DFT results

Compound, Space group, Case, Method, Result, measured
YSc2In2N5, I4mm, "Ti substituting for Sc (site 2 of 2), 25% Ti", GGA-PBEsol, lattice parameter a 3.278 angstrom; mean dopant-site bond length (CN = 6) 2.259 angstrom; volumetric strain based on volume per atom -0.654 %, -
cubic Ta2C, "Fd-3m, no. 227", -, GGA-PBE, lattice parameter a 8.763 angstrom; D_calc 14.76 g/cm3; mean nearest-neighbour (NN) spacing 2.186 angstrom; closest atom–atom distance 2.186 angstrom, "Ta2C (phase not stated): density 15.1 g/cm³ (298 K, specific gravity relative to water)"
hexagonal perovskite NiRbCl3, -, -, GGA-PBE, lattice parameter a 7.097 angstrom; unit-cell edge length c 5.968 angstrom, "a = 6.93, c = 5.89 Å (20 K, indexing of a neutron Laue pattern)"
rhombohedral ordered Cd0.5Hg0.5S, "R3m, no. 160", -, r²SCAN, lattice parameter a 4.183 angstrom; unit-cell edge length c 20.43 angstrom, -
wolframite-type MoMnO4, -, "tungsten at the molybdenum position (WMo), 1/4 substitution", GGA-PBEsol, lattice parameter a 4.662 angstrom; lattice constant b 5.643 angstrom; unit-cell edge length c 4.938 angstrom; mean dopant-site bond length (CN = 6) 1.946 angstrom; volumetric strain based on volume per atom 0.764 %, -
hexagonal Sn6Mn6Y, "P6/mmm, no. 191", -, GGA-PBE, lattice parameter a 5.452 angstrom; unit-cell edge length c 8.990 angstrom; D_calc 8.113 g/cm3; mean nearest-neighbour (NN) spacing 2.769 angstrom; mean Sn–neighbor distance (6 nearest neighbors) 2.773 angstrom, "a = 5.54, c = 9.02 Å (HfFe6Ge6-type hexagonal, 300 K, x-ray diffraction)"
WGe2, Immm, "Ta substituting for W, under +0.8% of biaxial strain in the (100) plane, 1 in 9", GGA-PBE, lattice parameter a 3.336 angstrom; lattice constant b 3.370 angstrom; unit-cell edge length c 8.357 angstrom; mean dopant-site bond length (CN = 10) 2.762 angstrom; volumetric strain based on volume per atom 0.307 %, -
CdZnSSe, R3m, "I substituting for Se, 1 in 7", LDA, lattice parameter a 4.063 angstrom; unit-cell edge length c 19.88 angstrom; mean dopant-site bond length (CN = 4) 2.825 angstrom; volumetric strain based on volume per atom 3.705 %, -
orthorhombic MoWNbSi6, "Fmm2, no. 42", -, r²SCAN, lattice parameter a 4.569 angstrom; lattice constant b 7.927 angstrom; unit-cell edge length c 13.70 angstrom, -
rhombohedral ordered In0.5Al0.5Sb, "R3m, no. 160", "germanium at the aluminum position (GeAl), 1/7 substitution", LDA, lattice parameter a 4.467 angstrom; unit-cell edge length c 21.78 angstrom; mean dopant-site bond length (CN = 4) 2.734 angstrom; volumetric strain based on volume per atom 0.757 %, -
CsI, Fm-3m, -, GGA-PBEsol, lattice parameter a 7.644 angstrom; D_calc 3.863 g/cm3; mean nearest-neighbour (NN) spacing 3.822 angstrom; closest atom–atom distance 3.822 angstrom, "a = 7.66 Å (β, rock-salt); CsI (cubic, Pm-3m): density 4.51 g/cm³ (298 K)"
orthorhombic Sn8CuAu, "C222, no. 21", -, GGA-PBE, lattice parameter a 6.488 angstrom; lattice constant b 12.20 angstrom; unit-cell edge length c 6.459 angstrom, -
monoclinic Nb2YLaO8, "C2, no. 5", "hydrogen at the oxygen position (HO) (site 4 of 4), 1/16 substitution", GGA-PBE, lattice parameter a 7.125 angstrom; lattice constant b 11.34 angstrom; unit-cell edge length c 5.167 angstrom; ⟨d_NN⟩ at the dopant site 1.922 angstrom; volumetric strain based on volume per atom -1.132 %, -
tetragonal Cu2CeSiGe, "I4mm, no. 107", -, GGA-PBEsol, lattice parameter a 4.068 angstrom; unit-cell edge length c 9.839 angstrom; D_calc 7.503 g/cm3; mean nearest-neighbour (NN) spacing 2.516 angstrom; closest atom–atom distance 2.356 angstrom, -
rhombohedral GeS, "R3m, no. 160", "antimony at the germanium position (SbGe), 25% Sb-doped", GGA-PBEsol, lattice parameter a 3.624 angstrom; unit-cell edge length c 10.79 angstrom; mean dopant-site bond length (CN = 6) 2.760 angstrom; volumetric strain based on volume per atom 6.518 %, -
MgI2, -, "chlorine at the iodine position (ClI) in a sheet, 1/24 substitution", GGA-PBE, lattice parameter a 4.179 angstrom; thickness t measured between outermost atomic centres 3.455 angstrom; mean dopant-site bond length (CN = 3) 2.592 angstrom; per-atom area change ΔA/A_0 -1.043 %, -